Compound & Space group & Functional & V/N [Å^3/atom] & experiment \\
\hline
monoclinic V6O13 (hexavanadium tridecaoxide) & C2/m & r2SCAN+U & 11.4 & volume 11.49 Å³/atom (diffraction) \\
Ba3GaO4F & I4/mcm & r²SCAN & 17.0 & - \\
monoclinic Mn5VO8 & C2/m & r2SCAN+U & 11.6 & - \\
triclinic Cs2Al2O(AsO4)2 & P-1 & r²SCAN & 17.7 & volume 17.66 Å³/atom (295 K, diffraction) \\